Computed values

At the LDA level, O_{C} in Mo3CrCN3 [P3m1] (1 of 4 replaced) (remark: doubtful: it includes the strain energy of another functional's geometry) shows a substitution energy E_sub of -2.06 eV.
At the r2SCAN level, the (11-20) surface of B2NP [P3m1] (5.8 Å film) shows an IP of 5.42 eV.
According to HSE06, V_{Pb}^{0} in lead zirconate titanate 50/50 [P4mm] (30-atom simulation cell) has a theoretical maximum bandgap in the neighbourhood of the Fermi energy of 2.339 eV and a theoretical ε(lowest unoccupied) − ε(highest occupied) of 1.486 eV.
At the r2SCAN level, a two-dimensional structure of tantalum(IV) selenide [P63/mmc] (1 monolayer) shows a workfunction of 5.49 eV. As measured, TaSe2 (P63/mmc) has a work function of 5.5 eV (film, 4 layers, in-situ ultraviolet photoemission).
At the PBEsol level, the (010) silver sesquioxide surface [Fdd2] (12.8 Å thick layer) shows an IP of 6.62 eV.
At the rev-vdW-DF2 level, a two-dimensional structure of ordered MoS1.5Se0.5 [P21/m] (2-layer slab) shows an E_vac − E_CBM of 4.16 eV.
According to PBEsol, Si_{Sb} (next to 2 S, 2 Se and 1 Te) in AsSb3STe2Se3 [Cm] (1 of 9 replaced) has an a-axis length of 14.14 Å, a b of 3.926 Å, a lattice parameter c of 9.706 Å, a mean distance between the dopant and its 5 nearest neighbours of 2.705 Å and a ΔV_atom/V_atom of -2.159 %.
At the r2SCAN level, Sn2PbGe8Si3 [Cm] (remark: doubtful) shows a near-Fermi-level density of states (DOS, window half-width ≈ 0.4 eV) of 0.092 states/eV per atom.
According to PBE, the (110) L10 NiCu surface [P4/mmm] (14.0 Å thick layer) (remark: doubtful) has a near-Fermi-level density of states (DOS, window half-width ≈ 0.2 eV) of 1.356 states/eV per atom.
According to LDA, a neutral C interstitial in ZrNbC2 [R-3m] (28-atom cell) has a near-Fermi-level density of states (DOS, window half-width ≈ 0.4 eV) of 0.271 states/eV per atom.
According to LDA, GaAl4P4As [R3m] has a theoretical VBM–CBM gap of 1.30 eV.
According to PBE, ZrHf3N4 [C2/m] has a ΔEf of -1.89 eV/atom.
At the PBEsol level, hexagonal LaH3O3 shows a mean atomic volume of 9.8 Å³ per atom.
At the PBEsol level, the (010) surface of Nb6AsP5 [Imm2] (10.0 Å film) shows an E_surf of 2.91 J/m2.
According to PBE+D3(BJ), a two-dimensional structure of BiSbTe3 [R-3m] (3-layer slab) has an electron band mass of 0.08 m_e.
At the PET-OMat-S+D3(BJ) (machine-learned potential) level, zinc aluminum selenide [I-4] shows a ΔEf of -0.80 eV/atom.
According to PBE+D3(BJ), CuSnO2 [P4mm] has a near-Fermi-level density of states (DOS, window half-width ≈ 0.2 eV) of 0.387 states/eV per atom and a ⟨vF⟩ of 3.529 10⁵ m/s.
At the rev-vdW-DF2 level, a (110) film of NaLiGaH2 (about 8 Å thick (on the ordered crystal's own axes), with Rb for the outermost Na) shows a workfunction of 1.47 eV.
According to PBEsol, the (010) surface of ScInN2 [Pmmn] (9.1 Å film) has an avg. NN distance rNN of 2.230 Å, a slab thickness between the outermost nuclei of 6.918 Å and a minimum interatomic distance of 2.155 Å.
At the LDA level, V_{Ag}^{0} in silver gallate [P3m1] (36-atom simulation cell) (remark: doubtful) shows a near-Fermi-level density of states (DOS, window half-width ≈ 0.4 eV) of 0.253 states/eV per atom.
At the MACE-MPA-0 (machine-learned potential) level, HfSnGe2O8 [I-4] shows a K0 of 197 GPa.
At the PBEsol level, V_{K}^{0} in potassium nickel selenide KNi2Se2 [I4/mmm] (25-atom simulation cell) shows a near-Fermi-level density of states (DOS, window half-width ≈ 0.4 eV) of 1.079 states/eV per atom.
According to PBE, the (100) surface of TiPtSi2 [Pmn21] (4.0 Å film) has an avg. NN distance rNN of 2.463 Å, a slab thickness between the outermost nuclei of 2.289 Å and a minimum interatomic distance of 2.429 Å.
At the PBE level, the (100) surface of Pd2GeSi [Pmn21] (3.5 Å film) shows an avg. NN distance rNN of 2.355 Å, a slab thickness between the outermost nuclei of 2.654 Å and a minimum interatomic distance of 2.302 Å.